OFR2 predicts that tetragonal NbNi2Al (P4/mmm, No. 123) has a formation energy of -0.44 eV per atom.
PBEsol predicts that tetragonal CaMn2P2 (I4/mmm, No. 139) has a volume of 14.4 Å³ per atom.
LDA gives orthorhombic BeZnSnGeP4 (Ama2, No. 40) (remark: doubtful: it includes the strain energy of another functional's geometry) a formation energy of -0.18 eV per atom.
DD-r2SCANH gives chalcopyrite CuAlSe2 (I-42d) (-1.5% biaxial strain in the (100) plane) a theoretical band gap of 2.42 eV. In the lab, unstrained CuAlSe2 (I-42d) shows a band gap of 2.6 eV.
CAM-B3LYP gives orthorhombic Se (C2221, No. 20) (+1% uniaxial strain along [100], other dimensions held) a theoretical band gap of 4.36 eV. When unstrained Se (hexagonal tellurium structure) is measured, the band gap is 1.8 eV (298 K).
r2SCAN gives tetragonal ZnCd3Ta2Pd18 (I4mm, No. 107) a formation energy of -0.40 eV per atom.
r2SCAN predicts that cubic NiSeO (P213, No. 198) has a density of states within about 0.4 eV of the Fermi level of 0.644 states/eV per atom.
PBEsol gives hexagonal HfNiAl (P-62m, No. 189) (-2.4% uniaxial strain along [1-100]) (remark: doubtful) an energy relative to the unstrained cell of 2.088 meV/atom.
MGGAC gives Bi2Te3 (R-3m) a theoretical band gap of 0.00 eV. Measurements on Bi2Te3 (R-3m) find an optical gap of 0.2 eV (infrared transmission and reflection).
vdW-DF2 gives orthorhombic FeCo4Pt6Cu (Pmm2, No. 25) (remark: doubtful: it includes the strain energy of another functional's geometry) a formation energy of 0.05 eV per atom.
PBEsol gives orthorhombic MnCu2B4 (Immm, No. 71) a volume of 8.2 Å³ per atom.
r2SCAN+D3(BJ) gives rhombohedral COSe (R3m, No. 160) (on the lattice of COS) (remark: doubtful) a mean electron effective mass of 1.38 electron masses.